First-principles data

Within r2SCANh, YAlO3 (space group Pnma) is found to have a C33 of 398 GPa, a C44 of 151 GPa and a C66 of 175 GPa.
1T-titanium(IV) selenide was studied in PBEsol, where its C33 equals 36.8 GPa, its C44 equals 16.3 GPa and its C66 equals 44.6 GPa. As measured, it has a C33 of 39 GPa (trigonal, single crystal, inelastic neutron scattering), a C44 of 14.3 GPa and a C66 of 39 GPa (trigonal, single crystal, inelastic neutron scattering).
modified-fluorite ruthenium oxide was studied in r2SCAN+D4, where its C33 equals 454 GPa, its C44 equals 178 GPa and its C66 equals 178 GPa. Experimentally, RuO2 (Pa-3) has a C44 of 144 GPa (Brillouin scattering).
Within vdW-DF2, γ-tin(IV) nitride is found to have a C33 of 198 GPa, a C44 of 111 GPa and a C66 of 111 GPa.
Within PBEsol, rhombohedral bismuth(III) telluride (space group R-3m) is found to have a C33 of 40.4 GPa, a C44 of 29.3 GPa and a C66 of 27.0 GPa. In the lab, Bi2Te3 (R-3m) shows a C33 of 47.7 GPa (280 K, ultrasound), a C44 of 27.4 GPa (at room temperature, on a single crystal) and a C66 of 23.35 GPa (single crystal, 300 K, sound velocity).
B2 ZnTm was studied in HSEsol, where its C33 equals 108 GPa, its C44 equals 60.6 GPa and its C66 equals 60.6 GPa. Experimentally, ZnTm (Pm-3m) has a C44 of 52.2 GPa (300 K).
indium(III) nitride was studied in optB88-vdW, where its C33 equals 211 GPa, its C44 equals 46.1 GPa and its C66 equals 52.7 GPa. Experiment gives InN (P63mc) a C33 of 265 GPa (film, grazing-incidence inelastic x-ray scattering), a C44 of 55 GPa (film, grazing-incidence inelastic x-ray scattering) and a C66 of 58 GPa (film, grazing-incidence inelastic x-ray scattering).
scheelite-type lead(II) molybdate was studied in HSE06+D3 (remark: D3 may have made this false), where its C33 equals 97.7 GPa, its C44 equals 28.9 GPa and its C66 equals 41.4 GPa. As measured, PbMoO4 (I41/a) has a C33 of 95.2 GPa (single crystal, 293 K), a C44 of 26.4 GPa (single crystal, 293 K) and a C66 of 33.7 GPa (wulfenite, 298 K).
Within LAK, gadolinium calcium oxoborate (space group Cm) is found to have a C33 of 170 GPa, a C44 of 31.4 GPa and a C66 of 54.8 GPa.
Within PBE, chalcopyrite copper gallium ditelluride is found to have a C33 of 68.8 GPa, a C44 of 32.8 GPa and a C66 of 33.4 GPa.
Within revPBE+D3, cubic diamond (carbon) is found to have a C33 of 1069 GPa, a C44 of 580 GPa and a C66 of 580 GPa. Measurements on it find a C44 of 577 GPa (diamond, 293 K).
Within optB88-vdW, xenotime-type lutetium orthophosphate is found to have a C33 of 374 GPa, a C44 of 81.8 GPa and a C66 of 22.4 GPa. When LuPO4 (I41/amd) is measured, the C33 is 382 GPa (Brillouin scattering), the C44 is 84.6 GPa (Brillouin scattering) and the C66 is 21.7 GPa (Brillouin scattering).